Simulation summary

According to DFT (r2SCAN), tetragonal ScTiP$_2$ (space group I4$_1$/amd, #141) has a basal-plane ρ$_e$-ph at 300 K of 35.07 μΩ cm, a ρ$_{ph}$(300 K) along c of 51.56 μΩ cm, a dimensionless electron–phonon coupling λ$_{el}$-ph of 0.447 and a conduction-electron mean free path at 300 K of 4.129 nm.
According to DFT (PBEsol), ZrTiCSe (space group R3m) (remark: doubtful) has a basal-plane ρ$_e$-ph at 300 K of 27.98 μΩ cm, a ρ$_{ph}$(300 K) along c of 46.62 μΩ cm, a dimensionless electron–phonon coupling λ$_{el}$-ph of 0.074 and a conduction-electron mean free path at 300 K of 23.86 nm.
At the DFT (r2SCAN) level, tetragonal ZrPd$_5$Ga (space group P4/mmm, #123) shows a basal-plane ρ$_e$-ph at 300 K of 5.729 μΩ cm, a ρ$_{ph}$(300 K) along c of 8.617 μΩ cm, a dimensionless electron–phonon coupling λ$_{el}$-ph of 0.089 and a conduction-electron mean free path at 300 K of 40.62 nm.
At the DFT (PBEsol) level, body-centered cubic Na ((111)-plane biaxial strain: -2.25%, cell clamped out of plane) shows a basal-plane ρ$_e$-ph at 300 K of 2.993 μΩ cm, a ρ$_{ph}$(300 K) along c of 3.146 μΩ cm, a dimensionless electron–phonon coupling λ$_{el}$-ph of 0.172 and a conduction-electron mean free path at 300 K of 44.49 nm. Experiment gives unstrained Na (Im-3m) a resistivity of 4.69 μΩ cm (298 K), a resistivity of 4.69 μΩ cm (298 K, conductivity) and an electron–phonon coupling constant of 0.16 (recommended thermodynamic lambda).
According to DFT (r2SCAN), hexagonal TiPtGe (space group P6$_3$mc, #186) (remark: doubtful) has a basal-plane ρ$_e$-ph at 300 K of 46.43 μΩ cm, a ρ$_{ph}$(300 K) along c of 121.5 μΩ cm, a dimensionless electron–phonon coupling λ$_{el}$-ph of 0.260 and a conduction-electron mean free path at 300 K of 28.67 nm. Experimentally, TiPtGe (Pnma) has a resistivity of 1085 μΩ cm (polycrystal, 300 K, four-probe).
According to DFT (r2SCAN), rhombohedral Ti$_3$C$_2$ (space group R-3c, #167) (in the unit cell of Mo$_3$C$_2$) has a basal-plane ρ$_e$-ph at 300 K of 45.42 μΩ cm, a ρ$_{ph}$(300 K) along c of 84.75 μΩ cm, a dimensionless electron–phonon coupling λ$_{el}$-ph of 0.475 and a conduction-electron mean free path at 300 K of 3.154 nm.
At the DFT (r2SCAN) level, tetragonal Hf$_3$CN$_2$ (space group I4/mmm, #139) shows a basal-plane ρ$_e$-ph at 300 K of 11.23 μΩ cm, a ρ$_{ph}$(300 K) along c of 21.36 μΩ cm, a dimensionless electron–phonon coupling λ$_{el}$-ph of 0.492 and a conduction-electron mean free path at 300 K of 8.717 nm.
At the DFT (r2SCAN) level, hexagonal TiNi$_2$Al (space group P6$_3$/mmc, #194) shows a basal-plane ρ$_e$-ph at 300 K of 23.65 μΩ cm, a ρ$_{ph}$(300 K) along c of 32.54 μΩ cm, a dimensionless electron–phonon coupling λ$_{el}$-ph of 0.400 and a conduction-electron mean free path at 300 K of 4.607 nm.
At the DFT (r2SCAN) level, tetragonal AgCu$_2$Pt (space group I-4m2, #119) shows a basal-plane ρ$_e$-ph at 300 K of 3.433 μΩ cm, a ρ$_{ph}$(300 K) along c of 3.556 μΩ cm, a dimensionless electron–phonon coupling λ$_{el}$-ph of 0.140 and a conduction-electron mean free path at 300 K of 29.15 nm.
At the DFT (r2SCAN) level, rhombohedral BaPt$_2$Ni (space group R-3m, #166) shows a basal-plane ρ$_e$-ph at 300 K of 8.288 μΩ cm, a ρ$_{ph}$(300 K) along c of 120.2 μΩ cm, a dimensionless electron–phonon coupling λ$_{el}$-ph of 0.289 and a conduction-electron mean free path at 300 K of 11.34 nm.
At the DFT (PBEsol) level, tetragonal AuCu$_5$Sn$_2$ (space group I4/mmm, #139) (in the unit cell of AuCu$_5$Ga$_2$) shows a basal-plane ρ$_e$-ph at 300 K of 4.558 μΩ cm, a ρ$_{ph}$(300 K) along c of 4.919 μΩ cm, a dimensionless electron–phonon coupling λ$_{el}$-ph of 0.224 and a conduction-electron mean free path at 300 K of 19.31 nm.
According to DFT (r2SCAN), hexagonal Au$_2$B (space group P6$_3$/mmc, #194) has a basal-plane ρ$_e$-ph at 300 K of 18.45 μΩ cm, a ρ$_{ph}$(300 K) along c of 12.45 μΩ cm, a dimensionless electron–phonon coupling λ$_{el}$-ph of 0.610 and a conduction-electron mean free path at 300 K of 6.637 nm.
At the DFT (r2SCAN) level, hexagonal HfScB$_4$ (space group P6/mmm, #191) (2:2 superlattice) shows a basal-plane ρ$_e$-ph at 300 K of 10.01 μΩ cm, a ρ$_{ph}$(300 K) along c of 17.64 μΩ cm and a conduction-electron mean free path at 300 K of 16.30 nm.
At the DFT (r2SCAN) level, rhombohedral V$_4$Nb (space group R-3m, #166) (remark: doubtful) shows a basal-plane ρ$_e$-ph at 300 K of 56.25 μΩ cm, a ρ$_{ph}$(300 K) along c of 53.79 μΩ cm, a dimensionless electron–phonon coupling λ$_{el}$-ph of 1.923 and a conduction-electron mean free path at 300 K of 1.132 nm.
At the DFT (r2SCAN) level, tetragonal AuAgCu (space group I4mm, #107) shows a basal-plane ρ$_e$-ph at 300 K of 3.076 μΩ cm, a ρ$_{ph}$(300 K) along c of 3.796 μΩ cm, a dimensionless electron–phonon coupling λ$_{el}$-ph of 0.211 and a conduction-electron mean free path at 300 K of 27.07 nm.
At the DFT (r2SCAN) level, hexagonal NiMoP$_2$ (space group P6$_3$/mmc, #194) shows a basal-plane ρ$_e$-ph at 300 K of 22.07 μΩ cm, a ρ$_{ph}$(300 K) along c of 21.30 μΩ cm, a dimensionless electron–phonon coupling λ$_{el}$-ph of 0.253 and a conduction-electron mean free path at 300 K of 11.41 nm.